First-principles data

[DFT (LDA)] Ca2 I6 V1 (space group P-31m): total magnetic moment per atom = 0.33 μB/atom
[DFT-r2SCAN] Fe1 La2 Mg1 O6 (space group R-3): total magnetic moment per atom = 0.40 μB/atom
[r2SCAN+rVV10] Ge1 Ni7 (space group Fm-3m), +1.2% equibiaxial strain in (001): total magnetic moment per atom = 0.47 μB/atom
[DFT-r2SCAN] MnSF (space group P3m1) (remark: not the ground state): total magnetic moment per atom = 1.33 μB/atom
[DFT-PBEsol] Al4 Ge1 Pr2 Si1 Zn2 (space group Amm2): total magnetic moment per atom = 0.47 μB/atom
[DFT-HSE06] full-Heusler Co2MnGa, ε_biax = +2% in the (111) plane, all other strains zero: total magnetic moment per atom = 1.89 μB/atom; vs experiment: unstrained Co2MnGa (L21 full Heusler (Cu2MnAl type), Fm-3m): saturation moment per atom 1.012 μB (magnetometry)
[PBEsol+SOC] FePtRhGe (space group F-43m): total magnetic moment per atom = 0.78 μB/atom
[r2SCAN-L] PrPt5 (space group P6/mmm): total magnetic moment per atom = 0.35 μB/atom